ordered In0.5Ga0.5P in P3m1, [0001] axis strained uniaxially by +1.2% by LAK => cell volume per atom 24 A^3/atom
wurtzite zinc(II) sulfide by PBE+rVV10L+U => cell volume per atom 19 A^3/atom; vs expt.: volume 19.81 Å³/atom (diffraction)